GLLB-SC predicts that rhombohedral ScGa<sub>2</sub>AlO<sub>6</sub> [R3, #146] has an average electron effective mass of 0.42 m_0.
DFT (PBEsol) gives Pb3SnSeTe3 [P4/mmm] (+0.5% uniaxial strain along [110]) a V/N of 32 Å3/atom.
DFT (PBE) gives monoclinic MnPt<sub>3</sub>O<sub>8</sub> [C2/m, #12] (+1.5% equibiaxial strain in (001), other strain components zero) a calculated bandgap of 0.0 eV.
DFT (PBE) predicts that Heusler Co<sub>2</sub>MnGa (at a pressure of 12 GPa) has a calculated bandgap of 0.0 eV. In experiments on Co2MnGa (L2_1 full Heusler, Fm-3m) at ambient pressure, the band gap is 0 eV (metallic, no gap).
DFT (r2SCAN) predicts that MgSnAs2 [R3m] (remark: doubtful) has a DOS within ~0.2 eV of E<sub>F</sub> of 0.033 states/eV per atom.
HSE06@PBE predicts that γ-TeO<sub>2</sub> (+0.8% axial strain in the [100] direction) has a calculated bandgap of 4.1 eV. As measured, unstrained TeO2 (P41212) has an optical gap of 3.5 eV.
MS2 gives trigonal NbSi<sub>2</sub>C<sub>3</sub> [P3m1, #156] (biaxially strained by -2.4% in the (11-20) plane) a DOS within ~0.4 eV of E<sub>F</sub> of 0.269 states/eV per atom.
DFT (PBE) predicts that rhombohedral CdB<sub>2</sub>ZrO<sub>6</sub> [R-3, #148] (biaxially strained by +1% in the (0001) plane) has a hole effective mass (harmonic mean over directions) of 1.235 m_0, an energy relative to the unstrained structure of 1.638 meV atom⁻¹ and a ⟨σ<sub>∥</sub>⟩ (tension positive) of 2.524 GPa.
PET-OMat-S (machine-learned potential) predicts that Pb3Ge2Se5 [R-3m] (at 1 GPa) has a V/N of 26 Å3/atom.
PBEsol0 predicts that orthorhombic InGa<sub>3</sub>N<sub>4</sub> [Amm2, #38] has a calculated minimum direct band gap of 2.392 eV. Experiment gives In0.25Ga0.75N (alloy, wurtzite, P63mc) a band gap of 2.71 eV (film, spectroscopic ellipsometry).
PET-OMAD-S+D3(BJ) (machine-learned potential) predicts that LiCl [Pm-3m] has a V/N of 16 Å3/atom. Experimentally, LiCl (Fm-3m) has a volume of 17.00 Å³/atom (diffraction).
DFT (PBE) predicts that tetragonal SrIBr [P4/nmm, #129] (at a pressure of 1.5 GPa) has a volume strain ε<sub>V</sub> of -5.281 %.